First-principles data

When Hf3CdN in Pm-3m is calculated with DFT-r2SCAN, the shear modulus is 71 GPa and the Young's modulus is 185 GPa.
We ran DFT-r2SCAN on the (110) surface of GdCu4In in F-43m and found that its work function is 4.10 eV.
We ran DFT-r2SCAN on LaFeIrSi2 in I-4m2 and found that its bulk modulus is 119 GPa.
We ran DFT-r2SCAN on Sr2Rh5B4 in Fmmm and found that its shear modulus is 87 GPa and its Young's modulus is 221 GPa.
When the (110) cubic STO surface in Pm-3m is calculated with r2SCAN+rVV10, the ionization potential is 6.37 eV. As measured, SrTiO3 (cubic perovskite, Pm-3m) has an ionisation energy of 7.5 eV ((001) face, photoelectron spectroscopy).
When full-Heusler Fe2TaAl is calculated with DFT-r2SCAN, the energy of formation is -0.29 eV per atom.
When Be35MoO36 in P3m1 is calculated with r2SCAN0, the calculated band gap is 3.81 eV.
When Gd2NBr2 in P-3m1 is calculated with DFT-HSE06, the calculated band gap is 0.00 eV.
We ran r2SCAN+rVV10 on Zr3Ti2Ga3 in P6_3/mcm (remark: the magnetic order is undecided) and found that its net moment is 0.22 μB per atom.
When Fe5Sn7 in I4mm is calculated with DFT-r2SCAN, the net moment is 0.00 μB per atom.
We ran r2SCAN+rVV10 on Ta2PdSe6 in C2/m and found that its net moment is 0.00 μB per atom.
We ran DFT-r2SCAN on CaGd4O7 in P-1 (remark: the magnetic order is undecided) and found that its net moment is 0.29 μB per atom.
When Cd2Si2AsP3 in C2 is calculated with the study of doping limits (r2SCAN, against HSE06's band edges), the n-type doping limit below the conduction-band bottom is 0.01 eV, the p-type doping limit above the valence-band top is -0.04 eV and the higher doping limit is 0.01 eV.
When Ba4CeMn3O12 in R-3m is calculated with DFT-r2SCAN, the bulk modulus is 125 GPa.
We ran DFT-r2SCAN on Sr6Rh5O15 in R32 and found that its shear modulus is 46 GPa and its Young's modulus is 119 GPa.
When Tm3Sb in P4_2/n is calculated with DFT-r2SCAN (remark: 4f moments left out; the magnetic order is undecided), the largest atomic moment is 0.15 μB, the magnetisation is 0.07 T and the size of the spin polarisation at Fermi level is 2 %.
We ran DFT-r2SCAN on the (112) Ag2BeGeS4 surface in I-42m (remark: may be polar) and found that its surface energy is 0.50 J/m².
When SrLa4Pt4 in I4/m is calculated with DFT-r2SCAN, the elongation of the equilibrium shape is 1.04, the flatness of the equilibrium shape is 1, the share of the equilibrium shape on its main form of face is 29 %, the mean surface energy of the equilibrium shape is 0.697 J/m², the formation energy of a 5 nm particle is -0.922 eV per atom and the sphericity of the equilibrium shape is 0.89.
When Fe5Al in C2/m is calculated with DFT-r2SCAN, the volume is 12.0 Å³ per atom.
We ran DFT-r2SCAN on the (01-15) PbMgF6 surface in R-3 (remark: may be polar) and found that its surface energy is 1.26 J/m².
When Li2MgSnS4 in Pmn2_1 is calculated with DFT-r2SCAN, the net moment is 0.00 μB per atom.
When Mg2GaAsN4 in Pmn21 is calculated with DFT-r2SCAN, the calculated least direct gap is 2.63 eV.
We ran DFT-r2SCAN on Sr6CaZr(BO3)6 in R-3 and found that its hole self-trapping energy is 1.058 eV and its depth of the self-trapped hole's level is 2.52 eV.
When the (131) HoTlIn surface in Cmmm is calculated with DFT-r2SCAN, the work function is 3.86 eV.
When alpha-Pb3V2O8 in C2 is calculated with DFT-r2SCAN, the volume is 15.3 Å³ per atom. In experiments on Pb3V2O8 (R-3m), the volume is 16.27 Å³/atom (diffraction).
When lanthanum copper oxyselenide (LaCuOSe) in P4/nmm is calculated with DFT-r2SCAN, the energy of formation is -2.23 eV per atom.
We ran the study of doping limits (r2SCAN+rVV10, against HSE06's band edges) on Cd2GeSiP4 in I-4 and found that its p-type doping limit above the valence-band top is 0.02 eV, its n-type doping limit below the conduction-band bottom is 0.26 eV and its lower doping limit is 0.02 eV.
We ran DFT-r2SCAN on HfZn in Pm-3m and found that its net moment is 0.00 μB per atom.
We ran DFT-r2SCAN on the (001) MgRuSb surface in P4/nmm and found that its adsorption energy of H by r2SCAN is 0.18 eV, its adsorption energy of CH3 by r2SCAN is 0.63 eV and its adsorption energy of H less that of CH3 by r2SCAN is -0.44 eV.
We ran revTPSS on Hf2TaC3 in Pnma and found that its density is 13.40 g/cm³ and its states at Fermi level is 0.23 per eV per atom.
When the (11-1) surface of Ba3RuO6 in P21/c is calculated with r2SCAN+rVV10, the surface energy is 0.73 J/m².
We ran r2SCAN+rVV10 on K2BaBr6 in P-1 and found that its net moment is 0.00 μB per atom.